We ran DFT (LDA) on Li12Sb3As (Pm-3m) and found that its calculated band gap is 0.77 eV.
We ran r²SCAN+rVV10 on GeSiC2 (P-6m2) (+1% uniaxial strain along [1-100]) and found that its volume is 15.1 Å³/atom.
When Ga3AlP2Sb2 (P3m1) (same cell size and shape as Ga3AlAs2Sb2) is calculated with SevenNet-0 (machine-learned potential), the lowest optical phonon at the zone centre (negative if imaginary) is 39.21 cm⁻¹.
We ran MACE-MPA-0 (machine-learned potential) on Zr2CrMn2Fe (C2/m) and found that its lowest optical phonon at the zone centre (negative if imaginary) is 130.0 cm⁻¹.
We ran PBEsol+DMFT on antiperovskite Ni3ZnC and found that its largest lasting moment of a d shell in the paramagnet is 0.087 μB, its largest instantaneous moment of a d shell is 1.020 μB and its mass enhancement of the quasiparticles is 1.322.
We ran DFT-PBEsol on ScNaSe2 (R3m) and found that its calculated smallest direct gap is 1.770 eV.
When gamma′-Ni3Al (biaxial ε∥ = +1.6%, (001) plane) is calculated with DFT-HSE06, the net moment is 0.31 μB/atom. In the lab, unstrained Ni3Al (Pm-3m) shows a net moment of 0.0563 μB/atom (at a low temperature).
We ran DD-r²SCANH on Cd3ZnSeTe3 (R3m) and found that its calculated smallest direct gap is 1.552 eV.